stannite Cu₂HgSnSe₄ in I4̄2m, #121 by GGA-PBEsol => volume 24.1 Å³/atom; vs lab value: volume 24.25 Å³/atom (diffraction)
ordered Mg₀.₂₅Zn₀.₇₅S₀.₆₂₅Se₀.₃₇₅ in P3m1, #156 by GGA-PBEsol => volume 21.2 Å³/atom
WTaTiC₃ in P6̄, #174 by r²SCAN => volume 10.9 Å³/atom
antiperovskite Mg₃NSb, at 4 gigapascals by HSE => volume 15.6 Å³/atom
Tl₃TeCl in C2/m, #12 by r²SCAN+rVV10 => volume 34.2 Å³/atom
Tl2Ga2Se3Te in R3m, +2.4% biaxial strain in the (0001) plane by rVV10 => volume 31.2 Å³/atom
ordered Mg₀.₆₂₅Cd₀.₁₂₅Zn₀.₂₅O in P4/mmm, #123, at 2.5 gigapascals by MACE-MPA-0 (machine-learned potential) => volume 10.3 Å³/atom
bct Si in I4/mmm, #139, +1.5% uniaxial strain parallel to [001] by LDA => volume 21.0 Å³/atom; vs lab value: unstrained Si (Fd-3m): volume 20.02 Å³/atom (300 K, diffraction)
Sn₂Ta₂O₇ in C2/m, #12 by GGA-PBEsol => volume 13.7 Å³/atom; vs lab value: Sn2Ta2O7 (Fd-3m): volume 13.04 Å³/atom (diffraction)
Ba4Cd2Sb3P in Cm by r²SCAN+rVV10 => volume 35.8 Å³/atom
Al₃PAs₂ in P6₃mc, #186, -1% uniaxial strain parallel to [11̄00] by GFN1-xTB (tight binding) => volume 21.4 Å³/atom
PbTe in P6₃/mmc, #194, +2.4% (112̄0) biaxial strain by r²SCAN => volume 36.3 Å³/atom; vs lab value: unstrained PbTe (Fm-3m): volume 33.36 Å³/atom (120 K, diffraction)